Calculated properties

crystal; space group; case; theory; result; experiment
BaCd2Sb2; Cmc2_1; cell parameters taken from BaCa2Sb2; DFT-PBEsol; "mean nearest-neighbour distance 3.029 Å; mean first-shell distance ⟨R⟩ for the Cd site 3.433 Å"; -
Gd2CuO4; I4/mmm; -0.5% [001] uniaxial strain; DFT-PBE; atomic volume 13 Å3/atom; unstrained Gd2CuO4 (I4/mmm): volume = 12.75 Å³/atom (diffraction)